CsSiB3O7 (Pna21): theory against experiment

Volume
- calculated, r²SCAN: 13.52 Å³/atom
- expt.: 13.35 Å³/atom (293 K, diffraction)